| compound | symmetry | functional | volume per atom [A^3/atom] | experimental value |
|---|---|---|---|---|
| Mg-Hf-Ir compound Mg3HfIr4 | Im-3m, cubic | r2SCAN | 15.3 | - |
| Rb2GeSe3 | C2/m, monoclinic | r2SCAN+rVV10 | 33.7 | volume = 33.99 Å³/atom (diffraction) |
| Ca6SnO8 | Fm-3m | r2SCAN+rVV10 | 14.2 | - |
| sodium silver sulfide Na3AgS2 | R-3c, rhombohedral | HSE06 | 23.5 | Na3AgS2 (Ibam): volume = 23.06 Å³/atom (diffraction) |
| Ag2MgGeS4 | P-42m, tetragonal | r2SCAN | 22.4 | - |
| titanium vanadium oxide TiV2O6 | Pbcn, orthorhombic | r2SCAN+U | 9.9 | - |
| KLaO2 | R-3m | r2SCAN+rVV10 | 18.3 | volume = 18.49 Å³/atom (diffraction) |
| La2GeH2 | I4/mmm | HSE06 | 19.1 | - |